Simulation summary

## SnGeCr2Te6, sheet
revTPSS results
largest local spin magnetic moment μ_spin: 3.066 Bohr magnetons

## MoCoSi (F-43m, No. 216)
PBE results
lattice parameter a: 5.546 angstrom
ρ: 7.124 g cm⁻³
average nearest-neighbor distance ⟨d_NN⟩: 2.402 angstrom
min. internuclear distance: 2.402 angstrom

## Sn2S3Se (Cm, No. 8), sheet, 2 ML
r²SCAN+D3(BJ) results
average nearest-neighbor distance ⟨d_NN⟩: 2.592 angstrom
thickness t measured between outermost atomic centres: 9.131 angstrom
average layer spacing d_avg: 6.055 angstrom

## B1 silver chloride(001) surface, 16.3 Å slab
PBE0@PBE results
theoretical smallest direct gap: 4.628 eV
measured: bulk AgCl (Fm-3m): smallest direct gap = 5.15 eV (single crystal, direct transition at zone centre)

## NaLiTaNbO6 (R3, No. 146)
PBEsol results
electron effective mass m*: 1.14 m_0

## Rb2PtCl4 (rubidium tetrachloroplatinate) (P4/mmm, No. 123), Bi(Pt), 1 out of 4
PBEsol results
total spin moment per cell: 0.999 Bohr magnetons
largest local spin magnetic moment μ_spin: 0.388 Bohr magnetons

## Na2PdAs2(100) surface (Cmcm, No. 63), 12.0 Å slab
PBE results
remark: doubtful: the gap is so narrow that the bands may be crossed or inverted
theoretical smallest direct gap: 0.135 eV

## GeCrTe3 (R-3, No. 148)
HSE06 results
largest local spin magnetic moment μ_spin: 3.397 Bohr magnetons
measured: ordered moment = 3 μB (layered van der Waals crystal, ferromagnetic, single crystal, for Cr, 10 K, magnetization)

## MgO (magnesium oxide) (Pm-3n, No. 223), (001)-oriented surface, 9.4 Å slab
HSE06@PBE results
theoretical smallest direct gap: 2.103 eV
measured: bulk MgO (rock-salt, Fm-3m): band gap = 7.8 eV (approximate)

## Ga2TeSe (P-6m2, No. 187), Cd(Ga) (next to 1 Ga and 3 Te), 1 out of 16
PBE+D3(BJ) results
remark: doubtful
total spin moment per cell: 0.309 Bohr magnetons
largest local spin magnetic moment μ_spin: 0.012 Bohr magnetons

## Ni2PAs (P-6m2), (11-20) surface, 3.5 Å film
r2SCAN results
vacuum work function: 4.92 eV

## Na2ClBr (R-3m, No. 166), Cl(Br)^0, 28 atoms per supercell, pure elements as reference
PBE results
remark: doubtful: it includes the strain energy of another functional's geometry
formation energy: -0.52 eV

## Mg3Pb3S5Se (P3m1, No. 156), Bi(Pb) (site 3 of 3), 1 out of 12
PET-OMat-S (machine-learned potential) results
energy of substitution: 0.78 eV

## Zr2CSn MAX phase, V(C)^0, 32 atoms per supercell, pure elements as reference
PBEsol results
formation energy: 3.14 eV

## chalcopyrite zinc tin arsenide(110) surface, 6.2 Å slab
PBEsol results
vacuum work function: 4.93 eV

## CdZnS2, (11-20) film, ≈8-Å-thick layer with the outermost S substituted by Se, indices in the ordered crystal's lattice basis
PBE results
conduction band minimum below the vacuum level: 3.85 eV

## Ge3Si3N8 (Pm, No. 6), In(Ge) (site 2 of 3), 1 out of 6
r2SCAN results
lattice parameter a: 7.796 angstrom
b: 3.022 angstrom
unit-cell edge length c: 7.946 angstrom
mean distance between the dopant and its 4 nearest neighbours: 2.020 angstrom
ΔV_atom/V_atom: 3.404 %

## Cu2InAlO4 (C2/m), Pd substituting for Cu, 12.5% Pd
PBEsol+U results
total spin moment per cell: 1 Bohr magnetons
largest local spin magnetic moment μ_spin: 0.412 Bohr magnetons

## alpha′-gallium(III) sulfide(010) surface (Cc, No. 9), 13.1 Å slab
HSE06@PBE results
conduction band minimum below the vacuum level: 4.13 eV

## Na2H6SeSO10 (P1, No. 1)
PBEsol results
isotropic shear modulus μ (Hill approximation): 12.05 GPa
isotropic Young's modulus in the Voigt–Reuss–Hill (VRH) scheme: 31.17 GPa
highest Γ-point phonon frequency of the simulation cell: 3406 cm^-1
mixing enthalpy with respect to Cc NaH3SO5 and Cc NaH3SeO5: 0.498 meV/atom
Poisson's ratio (Voigt–Reuss–Hill average): 0.293
longitudinal acoustic velocity (polycrystalline average): 4.147 km s⁻¹

## LaAl4(100) surface (I4/mmm, No. 139), 4.3 Å slab
WC results
vacuum work function: 3.76 eV

## 2H-tungsten ditelluride, sheet, 2 ML
HSE06@PBE results
theoretical smallest direct gap: 1.589 eV

## RuIr3O8 (Cmmm, No. 65), Ta(Ir) (site 1 of 2), 1 out of 6
r2SCAN results
lattice parameter a: 6.458 angstrom
b: 6.408 angstrom
unit-cell edge length c: 6.296 angstrom
mean distance between the dopant and its 6 nearest neighbours: 1.981 angstrom
ΔV_atom/V_atom: 1.676 %

## Sr2RuFeO6 (Fm-3m, No. 225), Co(Fe), 1 out of 4
PBE results
remark: not the ground state; doubtful
density of states within about 0.4 eV of the Fermi energy: 0.602 states/eV per atom
spin polarization ratio near the Fermi energy: 22.20 %
total spin moment per cell: 13.71 Bohr magnetons
largest local spin magnetic moment μ_spin: 3.643 Bohr magnetons